Simulation summary

compound; symmetry; system; method; result; expt.
Co3NiO8; R-3m; sheet, 1L; HSE06; ionization energy 9.60 eV; -
CaIn3; P63/mmc; neutral B interstitial (B_i), 24-site supercell, μ_Ca at the Ca-rich limit; PET-MAD-S 1.6 (machine-learned potential); defect formation enthalpy ΔHf 1.93 eV; -
LiRaFeF6(11-20) surface; P312; 5.3 Å thick film; HISS; net magnetization 0.56 μ_B/atom; -
Ga2SiS; I-42d; Ge at the Ga position (Ge_Ga), 1/20 substitution; vdW-DF2; "computed largest gap near EF 0.659 eV; computed energy gap between occupied and unoccupied states 0.000 eV"; -
Nb2Mo2S3Se5; P3m1; -; r2SCAN+rVV10; "lattice parameter along the a axis 3.337 Å; cell parameter along the c axis 25.46 Å"; -
PbSnSTe; P-1; I at the Te position (I_Te) (next to 4 Pb and 2 Sn), 1/8 substitution; PBEsol; "lattice parameter along the a axis 4.323 Å; length of lattice vector b 7.474 Å; cell parameter along the c axis 7.490 Å; average nearest-neighbor distance at the 6-coordinate dopant site 3.321 Å; ΔV/V (per-atom volumes) 1.119 %"; -
AgInTe2; I-42d; -; MGGAC; "computed largest gap near EF 1.276 eV; computed energy gap between occupied and unoccupied states 1.276 eV"; band gap 1.03 eV
KLiMgO2; C2/m; neutral O monovacancy (V_O) (5-fold site), 30 atoms/cell; DD-RSH-CAM; computed energy gap between occupied and unoccupied states 3.772 eV; -
hexagonal Mn3Ge; P63/mmc; Pt at the Ge position (Pt_Ge), 1/6 substitution; r2SCAN; "lattice parameter along the a axis 5.436 Å; cell parameter along the c axis 4.369 Å; average nearest-neighbor distance at the 12-coordinate dopant site 2.741 Å; ΔV/V (per-atom volumes) -0.510 %"; -
Ca3YZr2N6(010) surface; C2/m; 15.1 Å thick film; PBEsol; vacuum work function 3.79 eV; -
MgIr2; P63/mmc; (10-10) surface, 13.4 Å film; HSE06; density of states N(E) averaged over approximately EF ± 0.2 eV 0.587 states/eV per atom; -
Y10In3Te3; P-62m; S at the Te position (S_Te), 1/6 substitution; r2SCAN; density of states N(E) averaged over approximately EF ± 0.4 eV 0.678 states/eV per atom; -
TiSiO4; -; (010) film, ~9 Å thick, indexed on the ordered crystal's axes; r2SCAN; computed lowest direct band-gap energy E_dir 2.635 eV; -
NbMo3S2Se6; P-6m2; I at the Se position (I_Se) (site 3 of 3), 1/18 substitution; HSE06+D3(BJ); substitutional energy 1.55 eV; -
FeCo3Pd2; P-3m1; -; HSE06; net magnetization 1.62 μ_B/atom; -
LiGeBiTe3(11-20) surface; P3m1; 8.5 Å thick film; r2SCAN; computed lowest direct band-gap energy E_dir 1.225 eV; -